Computed values

Compound  Symmetry  Case  Method  Remark  Result  observed
YLF (LiYF$_{4}$)  I4$_{1}$/a  -  PET-MAD, harmonic, on a structure that the potential relaxed and DFT didn't  without LO-TO splitting  highest phonon wavenumber at q = 0 (without LO–TO splitting) 475 cm⁻¹  highest zone-centre phonon 447 cm⁻¹ (Raman)
Heusler-type trimanganese silicide  -  -  vdW-DF3-opt2  -  E$_{form}$ -0.34 eV per atom  formation enthalpy -25.6 kcal/mol (298 K)
zinc-blende InAs  F-43m  -  BLYP  without LO-TO splitting  highest phonon wavenumber at q = 0 (without LO–TO splitting) 186 cm⁻¹  highest zone-centre phonon 214.8 cm⁻¹
rock-salt lithium iodide  -  -  revPBE+D3  -  high-frequency dielectric constant 4.37  electronic permittivity 3.89 (low temperature)
C15 NbCo$_{2}$  -  -  vdW-DF2  -  magnetization M 0.12 μB/atom  -
MgNi3C  Pm-3m  -  LAK  -  m$_{spin}$(Ni) 0.39 μ_B  -
2H-SnS2  P-3m1  -  r2SCANh  -  compression modulus 25 GPa  bulk modulus 29 GPa (berndtite, single crystal, isothermal, linear P-V fit to 5 GPa, static compression)
magnesium oxide (MgO)  Fm$\bar{3}$m  -  RPBE  -  E$_{form}$ -2.51 eV per atom  formation enthalpy -601.6 kJ/mol (298 K, microcrystal)
Ca$_{3}$Fe$_{2}$Si$_{3}$O$_{12}$ garnet  -  -  HSE06  -  m$_{spin}$(Fe) 4.10 μ_B  -
YAB (YAB)  R32  -  r2SCAN+D3  -  E$_{form}$ -3.11 eV per atom  -
Bi$_{3}$(TeO$_{6}$)(BO$_{3}$)  P6$_{3}$  on the r2SCAN structure  QSGW  -  computed direct band gap 5.64 eV  -
PbTaSe$_{2}$  P$\bar{6}$m2  -  vdW-DF2  -  magnetization M 0.00 μB/atom  -